First-principles data

Co4Ir2MoTa (space group Cmmm, orthorhombic) by v2-sregTM → net moment 0.22 μB per atom
MnScGe (space group P-62m, hexagonal) by r2SCAN+rVV10 → net moment 1.18 μB per atom
Cu2Co5Ru (space group P-6m2, hexagonal), [11-20]–[0001] shear strain: +2.25% by r²SCAN → net moment 1.18 μB per atom
Ni3Pt4Pd (space group I4/mmm, tetragonal), +1.5% (110) biaxial strain, out-of-plane dimension fixed by HSE06 → net moment 0.62 μB per atom
Ga9Mn3Y (space group C2/m, monoclinic), [001] axis strained uniaxially by +1.5% by HSE06 → net moment 0.71 μB per atom
ordered PuAs0.75P0.25 (space group Pm-3m, cubic), biaxially strained by +1.5% in the (001) plane by MGGAC → net moment 2.47 μB per atom
Cu2GdGe2 (space group I4/mmm, tetragonal) by PBEsol+SOC → net moment 1.38 μB per atom
Fe5Ir (space group Amm2) by TM (remark: doubtful) → net moment 0.06 μB per atom
Co6RhAg3 (space group P3m1, trigonal), at the lattice parameters of Ir3RhCo6 by r²SCAN → net moment 1.16 μB per atom
Al4PtNiCo10 (space group Imm2, orthorhombic), [100] axis strained uniaxially by -1.5% by r²SCAN (remark: doubtful: the cells may be in different spin or electronic states, so their differences needn't come from the stated change) → net moment 0.92 μB per atom
TlCdCrCl6 (space group P312) by vdW-DF2 → net moment 0.33 μB per atom
Ru3CrLa2P4 (space group P-4m2, tetragonal) by WC → net moment 0.24 μB per atom
Ni3Pt2 (space group I4/mmm, tetragonal) by HSEsol → net moment 0.71 μB per atom
GdNaSe2 (space group R-3m, rhombohedral) by HSEsol → net moment 1.75 μB per atom
Mn3BeTe4 (space group P-4m2, tetragonal), [110] axis strained uniaxially by +0.75% by PBEsol → net moment 0.00 μB per atom
GaHgMn2 (space group P4/mmm, tetragonal), at the lattice parameters of Mn2ZnGa by WC → net moment 1.23 μB per atom
NiPtFe3Mn (space group Pmm2, orthorhombic) by r²SCAN → net moment 2.27 μB per atom
PbCoZrLi (space group P4222, tetragonal) by BEEF-vdW → net moment 0.15 μB per atom
Mn12Ge5 (space group R32, rhombohedral) by r²SCAN → net moment 1.71 μB per atom
RhCu5 (space group P2/m) by PBEsol → net moment 0.02 μB per atom
ScTiCoZn (space group P4mm) by r²SCAN → net moment 0.14 μB per atom
AlCr2ScO6 (space group R3, rhombohedral), [0001] axis strained uniaxially by +0.8% by MGGAC → net moment 0.60 μB per atom
TaTi2 (space group Fd-3m) by LDA → net moment 0.00 μB per atom
AlNiCl6 (space group C2/m, monoclinic), +4.5% (100) biaxial strain, out-of-plane dimension fixed by rev-vdW-DF2 → net moment 0.12 μB per atom
Gd3CaSe4 (space group Cmmm, orthorhombic) by r²SCAN (remark: not the ground state) → net moment 2.70 μB per atom
AlCoNiCu (space group Pmmm) by HSE06 → net moment 0.39 μB per atom
Cr2SbTe6 (space group P-31m, trigonal) by HSEsol → net moment 0.52 μB per atom
Co4MoNb5 (space group P4/mmm, tetragonal), at the lattice parameters of Nb5MoRu4 by r²SCAN (remark: doubtful: the cells may be in different spin or electronic states, so their differences needn't come from the stated change) → net moment 0.72 μB per atom
Ag2CoSc3 (space group P4/mmm, tetragonal), biaxially strained by +0.75% in the (001) plane by MS0 → net moment 0.10 μB per atom
Fe3Ge (space group Fm-3m), +0.5% uniaxial strain along [111] by MS2 → net moment 1.50 μB per atom [lab value: unstrained Fe3Ge (Fm-3m): saturation moment per atom 1.323 μB (saturation magnetisation)]
CuPt4Ni4 (space group I4/mmm, tetragonal) by PBEsol → net moment 0.41 μB per atom
MnK2GeF6 (space group R-3, rhombohedral) by HSE06 → net moment 0.50 μB per atom